wurtzite MgSe in P63mc (+5.4% shear strain between [0001] and [11-20]) was studied in HSEsol, where its calculated Eg^dir equals 3.424 eV. As measured, unstrained MgSe (zincblende, F-43m) has a band gap of 4.0 eV.
TiWO5 in I4mm (at 20 GPa) was studied in DFT (PBE), where its calculated Eg^dir equals 1.081 eV.
Sr2PbHfO6 in Fm-3m was studied in hybrid DFT (HSE06), where its calculated Eg^dir equals 4.208 eV.
AgSbSe2 in P3m1 was studied in DFT (PBE), where its calculated Eg^dir equals 0.582 eV.
Within GW (G0W0 from PBE), Ga4TeSeS2 in P3m1 is found to have a calculated Eg^dir of 1.249 eV.
Within DFT (r2SCAN), Sn2N2S in Immm is found to have a calculated Eg^dir of 0.622 eV.
Sc2InGaO6 in P-3m1 (+3% uniaxial strain along [11-20]) was studied in DFT (PBE), where its calculated Eg^dir equals 1.992 eV.
Within vdW-DF-C09, Cu2ClBr in P3m1 is found to have a calculated Eg^dir of 0.870 eV.
ordered W0.5Mo0.5O3 in Fm-3m (-1.2% biaxial strain in the (001) plane) was studied in DFT (PBEsol), where its calculated Eg^dir equals 0.247 eV.
CdSb2TiS6 in R3 was studied in hybrid DFT (HSE06), where its calculated Eg^dir equals 1.546 eV.
Li2SnMoO6 in R3 was studied in hybrid DFT (HSE06), where its calculated Eg^dir equals 3.555 eV.
Na4Ag4Se2TeS in I4mm (+1.6% uniaxial strain along [100]) was studied in HSE06@PBE, where its calculated Eg^dir equals 1.138 eV.
Within HSE06@PBE, SnSi7C8 in Pm (+3% shear strain between [010] and [100]) is found to have a calculated Eg^dir of 2.519 eV.
Within hybrid DFT (HSE06), Pb2ZrSnO6 in Pmm2 is found to have a calculated Eg^dir of 3.458 eV.
anatase (titanium(IV) oxide) (+1.6% biaxial strain in the (100) plane) was studied in LDA+U, where its calculated Eg^dir equals 2.689 eV. Experimentally, unstrained TiO2 (anatase, I41/amd) has a smallest direct gap of 3.5 eV.
Within PBE0@PBE, Tl3PBr6 in Fm-3m is found to have a calculated Eg^dir of 1.766 eV.
aluminium nitride (+3% biaxial strain in the (0001) plane, other dimensions held) was studied in GW (G0W0 from LDA), where its calculated Eg^dir equals 5.161 eV. Experiment gives unstrained AlN (hexagonal, P63mc) a band gap of 6.0 eV.
Within PBE0, Zn2HfTiO6 in C2/m is found to have a calculated Eg^dir of 4.930 eV.
Within SCAN, ordered Al0.5In0.5N in R-3m (+2.25% uniaxial strain along [0001], other dimensions held) is found to have a calculated Eg^dir of 2.450 eV. As measured, Al0.5In0.5N (alloy, wurtzite, P63mc) has an optical gap of 2.56 eV (film, sputtered on sapphire, degenerate n-type 10^20-10^21 cm-3, Burstein-Moss shifted).
KScF4 in I-4m2 was studied in GW (G0W0 from PBE), where its calculated Eg^dir equals 10.37 eV.
Within DFT (LDA), cubic thallium monoiodide is found to have a calculated Eg^dir of 1.590 eV. When TlI (Cmcm) is measured, the band gap is 2.79 eV.
bismuth oxyselenide in I4/mmm was studied in DFT (PBE), where its calculated Eg^dir equals 1.314 eV.
Within HSE06@PBE, LaTa3O9 in C2/m (+1.6% uniaxial strain along [001]) is found to have a calculated Eg^dir of 4.361 eV.
BiSc3N4 in C2/m was studied in PBE0, where its calculated Eg^dir equals 2.824 eV.
Within HSE06@PBE, lithium bismuthate in R-3c (on the lattice of LiNbO3) is found to have a calculated Eg^dir of 2.552 eV. In the lab, unstrained LiBiO3 (Pccn) shows an optical gap of 1.8 eV (diffuse reflectance).
Within DFT (LDA), InGa2AlP4 in Pm is found to have a calculated Eg^dir of 1.105 eV.
Within PBEsol0, ordered MoSe1.5Te0.5 in P3m1 (+1.6% biaxial strain in the (0001) plane) is found to have a calculated Eg^dir of 2.086 eV. Measurements on MoSe1.5Te0.5 (alloy, P63/mmc) find an optical gap of 1.42 eV (1 layer, photoluminescence peak).
Within rev-vdW-DF2, ordered W0.25Mo0.75S2 in Cm (+1.5% uniaxial strain along [001]) is found to have a calculated Eg^dir of 1.388 eV.
potassium fluoride in Fm-3m was studied in GW (G0W0 from LDA), where its calculated Eg^dir equals 10.18 eV. In experiments on it, the band gap is 11.0 eV.
Within vdW-DF-cx, YAl3O6 in C2/m (-1.2% biaxial strain in the (001) plane) is found to have a calculated Eg^dir of 4.798 eV.
ordered In0.5Al0.5P in Cm was studied in GW (G0W0 from PBE), where its calculated Eg^dir equals 2.367 eV. In the lab, In0.5Al0.5P (alloy, F-43m) shows a smallest direct gap of 2.61 eV (film, 6e+17 carriers per cm³, p-type cladding layer in laser structure, photoreflectance).
Within PBE0@PBE, chalcopyrite zinc tin diphosphide (-3% uniaxial strain along [001]) is found to have a calculated Eg^dir of 2.265 eV. As measured, unstrained ZnSnP2 (chalcopyrite, I-42d) has a band gap of 1.45 eV.